SnGe2SeTe2 (Cm, no. 8) was studied in r²SCAN, where its mean atomic volume equals 28.2 A^3/atom. AlN (F-43m) (+4.5% uniaxial strain along [001], other dimensions held) was studied in HSE06, where its theoretical energy band gap equals 4.39 eV. Experimentally, unstrained AlN (zincblende, F-43m) has a band gap of 5.4 eV (indirect). Within HSE06, pyrite FeS2 (Pa-3) (at 5 GPa) is found to have a theoretical E_g (direct) of 2.207 eV. half-Heusler IrTiSb was studied in v2-sregTM, where its theoretical E_g (direct) equals 1.808 eV. In experiments on it, the smallest direct gap is 2.4 eV (powder, diffuse reflectance). PbZnAg2S4 (I-4, no. 82) was studied in HSE06, where its E_f equals -0.34 eV per atom. MoW2Nb2C5 (P3m1, no. 156) was studied in PBEsol+DMFT, where its largest lasting magnetic moment of any d shell in the paramagnetic regime equals 0.096 μ_B, its highest instantaneous on-site magnetic moment of the d electrons equals 1.707 μ_B and its m*/m_band equals 1.054. Within WC, Ga2Te5 (I4/m) (-1.2% biaxial strain in the (001) plane) is found to have a theoretical energy band gap of 0.61 eV. In the lab, Ga2Te5 (I4/m) shows a smallest direct gap of 1.36 eV (film, optical absorption corrected for scattering). Within HSE06, HgAg2Li3At6 (P31m, no. 157) is found to have an E_f of -0.92 eV per atom. CaRh3SiGe (P-6m2) was studied in HSE06 (remark: doubtful), where its density of states within about 0.2 eV of the Fermi energy equals 0.277 states/eV per atom. N (P6_3/mmc, no. 194) (+1.5% [11-20] uniaxial strain) was studied in BEEF-vdW, where its E(ε) − E(0) equals -0.016 meV/atom and its uniaxial stress (+ tensile, − compressive) equals 0.059 GPa. Within PET-MAD-S 1.6 (machine-learned potential), Ta2KNaS4 (P-3m1, no. 164) is found to have a VRH shear modulus G of 48.69 GPa, a Hill-averaged Young's modulus of 120.5 GPa, an elastic stiffness constant C11 of 151.7 GPa, an elastic stiffness constant C12 of 56.79 GPa, an elastic stiffness constant C13 of 31.23 GPa and an elastic stiffness constant C33 of 148.2 GPa. Within r²SCAN, PbSrF6 (R-3, no. 148) ([1-100]–[11-20] shear strain: +6.75%) is found to have a theoretical E_g (direct) of 4.595 eV. Within HSE06, Sr3Ca3SnS8 (R-3m) (-1.5% uniaxial strain along [11-20]) is found to have a theoretical energy band gap of 2.05 eV. Within HSE06, Zn3Ca2Se3TeS (Cm, no. 8) is found to have a theoretical energy band gap of 2.07 eV. Sn3Si2Ge (Imm2) (-0.5% biaxial strain in the (001) plane) was studied in PBE0-1/3, where its theoretical E_g (direct) equals 2.161 eV, its E(ε) − E(0) equals 0.517 meV/atom and its average in-plane normal stress (+ tensile, − compressive) equals -0.606 GPa. Cu4RhNb (F-43m, no. 216) was studied in LDA (remark: doubtful: the average over energy may be far from the value at the Fermi level itself, and can even change the other way), where its density of states within about 0.2 eV of the Fermi energy equals 0.306 states/eV per atom. Within r²SCAN, AuV (P2/m, no. 10) (remark: doubtful: the cells may differ in a second way, such as a distortion that only some of them made, so their differences needn't come from the stated change) is found to have a density of states within about 0.4 eV of the Fermi energy of 0.990 states/eV per atom and a max. Γ phonon freq. (computed cell) of 251.9 cm^-1. Within LAK, V2O (P-3m1, no. 164) is found to have a density of states within about 0.2 eV of the Fermi energy of 0.660 states/eV per atom and a mean magnitude of the group velocity on the Fermi surface of 2.626 10⁵ m/s. Within AK13, BiSbTe3 (P2/m) is found to have a m_e* of 0.20 m₀. monoclinic WNiO4 (under biaxial strain of +3% in the (100) plane) was studied in r²SCAN+rVV10 (remark: not the ground state), where its maximum spin magnetic moment on a single atom equals 1.702 μ_B. In the lab, WNiO4 (P2/c) shows an ordered moment of 2.25 μB (for Ni, by neutron diffraction, on a single crystal). Mo2ZrTe6 (P-31m, no. 162) was studied in HSE06 (remark: doubtful: it includes the strain energy of another functional's geometry), where its E_f equals -0.34 eV per atom. Within r²SCAN, Na2In3Br2Cl3 (Cm) is found to have a max. Γ phonon freq. (computed cell) of 206.1 cm^-1 and an energy relative to the composition-weighted average of Na2In3Br5 and Na2In3Cl5 in their C2/m forms of 0.845 meV/atom. Within r²SCAN, CsRb2TaSe4 (I-42m) (on the lattice of CsRb2TaPo4) is found to have a relative permittivity ε_r (electronic contribution, averaged over directions) of 3.100, a direction-averaged n(0) of 1.761 and an extraordinary minus ordinary refractive index of 0.012. Within r²SCAN, GaIn3P2Sb2 (C2, no. 5) (under biaxial strain of +2% in the (100) plane) is found to have a lowest optical-branch frequency at the BZ center (negative for an imaginary mode) of 55.96 cm^-1. Within r²SCAN, alpha-BaZrP2O8 (C2/m) is found to have a lowest optical-branch frequency at the BZ center (negative for an imaginary mode) of 42.70 cm^-1, a relative permittivity ε_r (electronic contribution, averaged over directions) of 2.891 and a direction-averaged n(0) of 1.700. ordered Hg0.25Zn0.75S (Cm, no. 8) (at 1.5 GPa) was studied in PBEsol+D3(BJ), where its mean atomic volume equals 19.7 A^3/atom. Within PBEsol+SOC, Pr2CaS3 (P-3m1, no. 164) (cell parameters taken from CaLu2S3) is found to have a density of states within about 0.2 eV of the Fermi energy of 2.023 states/eV per atom, a maximum spin magnetic moment on a single atom of 1.883 μ_B and a largest absolute orbital contribution to an atom's magnetic moment of 1.570 μ_B. Within r²SCAN, Ga2S2Te (I4_1md, no. 109) (+3% [100] uniaxial strain, lateral dimensions fixed) is found to have an E(ε) − E(0) of 4.701 meV/atom and a uniaxial stress (+ tensile, − compressive) of 1.894 GPa. Within OFR2, GaTi2Sb3 (P-4m2, no. 115) is found to have an E_f of -0.42 eV per atom. YSbO2S (P3m1) was studied in GGA-PBEsol, where its hole eff. mass (directional harmonic avg.) equals 0.549 m₀, its VRH shear modulus G equals 53.67 GPa, its Hill-averaged Young's modulus equals 139.0 GPa, its elastic stiffness constant C11 equals 169.3 GPa and its elastic stiffness constant C12 equals 83.40 GPa. Zn8S3SeTe4 (P3m1, no. 156) was studied in GGA-PBEsol, where its E_f equals -0.52 eV per atom. ZnCa4O5 (I4, no. 79) was studied in r²SCAN, where its E_f equals -2.84 eV per atom.